DFT results

ordered Cu₃P₀.₅As₀.₅ (P4/mmm)
functional: PET-OMAD-S (machine-learned potential)
remark: without LO-TO splitting
top zone-centre optical mode: 228 cm^-1

VTiHf₂O₈ (Cm), uniaxially strained by -0.75% along [001]
functional: CHGNet 0.3.0+D3(BJ) (machine-learned potential)
cell volume per atom: 13.2 Å3/atom

Ge2OF2 (C2/m)
functional: r2SCAN+rVV10
hole effective mass (harmonic mean over directions): 0.871 m0

ordered Cd₀.₅Hg₀.₅Se (P-4m2)
functional: PW91
calculated E_gap: 0.00 eV

NbTaTiC₃ (P3m1)
functional: LDA
cell volume per atom: 10.4 Å3/atom

Ta (Im-3m)
functional: r2SCAN
cell volume per atom: 18.1 Å3/atom
observed: volume = 18.06 Å³/atom (diffraction)

Sn₂CO₆ (C222)
functional: PBE
electron effective mass m*: 0.41 m0

Al₃PAs₂ (Imm2)
functional: PBEsol
formation energy from the elements: -0.48 eV atom⁻¹